First-principles data

Within GLLB-SC, MgHfTiO5 (Cmc21) is found to have a calculated band gap of 5.48 eV.

Xe (xenon) (#225) (pressurized to 4 GPa) was studied in HSE06+D3, where its volume equals 43.0 Å³/atom.

Within HSE06, MgPb$_4$SSe$_4$ (#87) ((001) in-plane biaxial strain of +1%) is found to have a mean electron mass of 0.21 m_e.

WTe2 (P-6m2) (-1.5% biaxial strain in the (0001) plane) was studied in TASK, where its hole mass (harmonic mean over directions) equals 0.600 m_e.

AlSiO$_3$ (#162) (under biaxial strain of +1.5% in the (0001) plane, other dimensions fixed) was studied in r²SCAN-L (remark: doubtful), where its mean electron mass equals 1.18 m_e.

Sr$_3$FeRuO$_8$ (#160) was studied in r2SCAN (remark: doubtful), where its volume equals 14.2 Å³/atom.

Within PBEsol, Ba3PbO4 (Cmmm) is found to have a bulk modulus of 83 GPa.

Within HSEsol, Mn$_4$C$_3$O (#65) is found to have a net moment of 1.66 μB/atom.

MgSiBi$_2$ (#123) was studied in PET-OMat-S (machine-learned potential), where its shear modulus (Hill average) equals 9.15 GPa, its Young's modulus (Hill average) equals 25.91 GPa, its elastic constant C11 equals 63.81 GPa, its elastic constant C12 equals 47.94 GPa, its elastic constant C13 equals 43.18 GPa and its elastic constant C33 equals 66.31 GPa.

SrGe$_2$Sb$_2$ (#166) was studied in r2SCAN, where its density equals 5.525 g/cm³, its mean distance to the nearest neighbour equals 2.898 Å, its lattice constant a equals 4.275 Å, its lattice constant c equals 27.14 Å and its mean distance from the Ge site to its 6 nearest neighbours equals 2.969 Å.

rhombohedral diarsenic tritelluride (+1.6% [0001] uniaxial strain) was studied in rev-vdW-DF2, where its energy relative to the unstrained cell equals 0.633 meV/atom and its uniaxial stress, positive in tension equals 0.464 GPa.

As measured, Ba2BiTaO6 (R-3) has a band gap of 3.2 eV (film, 40 nm, optical absorption). monoclinic Ba$_2$BiTaO$_6$ was studied in CAM-B3LYP, where its calculated smallest direct gap equals 6.510 eV.

Within HISS, Ti5Ir (C2/m) is found to have a density of states within about 0.2 eV of the Fermi level of 0.768 states/eV per atom.

When unstrained Ag2CO3 (P21/m) is measured, the volume is 12.57 Å³/atom (diffraction). monoclinic disilver carbonate (+1.5% [100] uniaxial strain) was studied in LAK, where its volume equals 13.3 Å³/atom.

Sr$_4$In$_2$Zn$_6$Sn$_3$Ge$_5$ (#42) ((001) in-plane biaxial strain of -0.75%) was studied in r²SCAN+rVV10, where its energy relative to the unstrained cell equals 0.999 meV/atom and its mean in-plane stress, positive in tension equals -0.969 GPa.

Co3Pt2 (P-3m1) (-1.5% biaxial strain in the (0001) plane) was studied in SOGGA11, where its net moment equals 1.08 μB/atom.

Within PBEsol, CsNa$_2$AsSe$_4$ (#121) is found to have a bulk modulus of 19 GPa.

Pd$_3$Nb$_2$S$_8$ (#164) was studied in r²SCAN+D3(BJ), where its energy of formation equals -0.74 eV/atom.

NiCd8 (I4/mmm) was studied in MACE-MPA-0 (machine-learned potential), where its lowest optical phonon at the zone centre (negative if imaginary) equals 33.72 cm⁻¹.

AgAlGeS$_4$ (#82) was studied in mBJ, where its onset of strong absorption (10 per μm) equals 3.559 eV, its reflectance at 589 nm equals 15.89 %, its refractive index at 589 nm equals 2.326, its extinction coefficient at 589 nm equals 0.000, its refractive index at 193 nm equals 2.220 and its extinction coefficient at 193 nm equals 1.321.

Within MS-PBEl, Cr$_2$B (dichromium boride) (#140) (under biaxial strain of +2% in the (001) plane, other dimensions fixed) is found to have a density of states within about 0.2 eV of the Fermi level of 0.768 states/eV per atom, an energy relative to the unstrained cell of 15.59 meV/atom and a mean in-plane stress, positive in tension of 13.05 GPa.

Pt$_3$PdCo$_4$ (#99) was studied in PBEsol+SOC, where its net moment equals 1.05 μB/atom.

NbCu$_3$Al$_8$ (#21) (pressurized to 12 GPa) was studied in r2SCAN, where its volume equals 14.4 Å³/atom.

Co$_4$Pd$_3$Pt$_2$ (#12) (with the lattice vectors of Co$_4$Pd$_3$Ni$_2$) was studied in PBEsol, where its mean distance to the nearest neighbour equals 2.473 Å and its mean distance from the Pt site to its 12 nearest neighbours equals 2.581 Å.

Within PBEsol, Zn$_4$SSe$_2$Te (#25) (remark: doubtful) is found to have a hole mass (harmonic mean over directions) of 0.429 m_e.

RaMgSbH (#156) was studied in HSE06, where its calculated smallest direct gap equals 2.659 eV and its hole mass (harmonic mean over directions) equals 0.429 m_e.

Ta$_3$MoN$_2$ (#156) (under biaxial strain of +3% in the (0001) plane, other dimensions fixed) was studied in PET-MAD-S 1.6 (machine-learned potential), where its energy relative to the unstrained cell equals 37.11 meV/atom and its mean in-plane stress, positive in tension equals 14.04 GPa.

Hf$_2$MnCo$_3$ (#166) was studied in PBEsol (remark: without LO-TO splitting), where its top optical phonon equals 332 cm-1.

MgTiCl$_6$ (#143) was studied in PBEsol, where its hole mass (harmonic mean over directions) equals 1.636 m_e and its energy relative to the R-3 order equals 21.64 meV/atom.

Na$_2$ZnSnTe$_4$ (#82) was studied in HSE06, where its energy of formation equals -0.64 eV/atom.

Ag$_6$CdGa (#123) was studied in r²SCAN+SOC, where its volume equals 17.4 Å³/atom.

Within r²SCAN+D3(BJ), NbOBrI$_2$ (#12) ((010) in-plane biaxial strain of -0.5%) is found to have a longest distance from Nb to its first shell of neighbours of 1.929 Å and a strain normal to the (010) plane of 0.024 %.